formula  space group  system  functional  remark  result  lab value
Ca$_{2}$Mn$_{2}$Rh$_{2}$AsP$_{3}$  C2, monoclinic  -  PBEsol  doubtful: it relaxed to a cell whose proportions differ from the given one's by over 8%  compression modulus 110 GPa  -
MoAu$_{5}$  Cmmm, orthorhombic  -  AM05  not the ground state  electronic DOS in a window of about ±0.2 eV centered on the Fermi energy 0.802 states/eV per atom; spin polarization around the Fermi energy -13.53 %; largest atomic spin magnetic moment 1.632 μ_B  -
AgBiF$_{4}$  P4/mmm, tetragonal  -  PET-OMAD-S (machine-learned potential)  -  arithmetic mean of the Voigt and Reuss shear moduli 23.44 GPa; Young's modulus (Voigt–Reuss–Hill average) 63.93 GPa; elastic constant C$_{11}$ 135.6 GPa; elastic constant C$_{12}$ 67.07 GPa; elastic constant C$_{13}$ 52.19 GPa; elastic constant C$_{33}$ 101.5 GPa  -
AgCNS  R3m, rhombohedral  uniaxially strained by +1.5% along [1$\bar{1}$00], zero transverse strain  PBEsol  without LO-TO splitting  highest-frequency Γ mode without LO–TO splitting 2161 1/cm  unstrained AgCNS (C2/c): highest zone-centre phonon 2150 cm⁻¹ (powder, Raman)
Cu2HgBrCl2I  P1  +1.6% biaxial strain in the (001) plane, other dimensions held  HSE06  -  minimum optical phonon frequency ω$_{min}$ at the Γ point (imaginary modes negative) 32.18 1/cm  -
GaAl$_{2}$As$_{2}$P  Cm, monoclinic  -  PET-OMat-S (machine-learned potential)  -  ΔH$_{f}$ -0.47 eV atom⁻¹  -
barium aluminum tantalate  P4/mmm, tetragonal  -  LDA  -  calculated bandgap energy 0.83 eV  -
Ca$_{2}$TeI$_{2}$  R$\bar{3}$m, rhombohedral  -  optB88-vdW  -  ΔH$_{f}$ -1.93 eV atom⁻¹  -
Ni$_{2}$PtMn  P4/mmm, tetragonal  -  SCAN  doubtful: it includes the strain energy of another functional's geometry  ΔH$_{f}$ -0.42 eV atom⁻¹  -
HgGa$_{4}$As$_{4}$Se  R3m, rhombohedral  -  HSE06  -  lattice constant a 4.057 Å; cell parameter along the c axis 50.57 Å; mass density 5.930 g/cm³; mean nearest-neighbor separation 2.467 Å  -
Cs$_{2}$WOCl$_{5}$  I4mm, tetragonal  -  r2SCAN  -  volume 29.9 Å³ per atom  -
SnMoTe$_{4}$  Cm, monoclinic  -  rVV10  without LO-TO splitting  highest-frequency Γ mode without LO–TO splitting 203 1/cm  -
Ni$_{6}$Ga$_{4}$AlIn  I4/mmm, tetragonal  -  r²SCAN+rVV10  -  ΔH$_{f}$ -0.37 eV atom⁻¹  -
PbCdSnSe$_{3}$  P3m1, trigonal  -  PET-OMAD-S (machine-learned potential)  -  compression modulus 55 GPa  -
Cs2BiOF5  I4mm  -  HSE06  -  calculated bandgap energy 3.65 eV  -
In2Ga4NP4As  P1  -  MACE-MPA-0+D3(BJ) (machine-learned potential)  -  polycrystalline longitudinal elastic wave velocity v$_{l}$ 5.049 km/s; v$_{t}$ (polycrystal) 2.680 km/s; Debye temperature (elastic) 326.2 K  -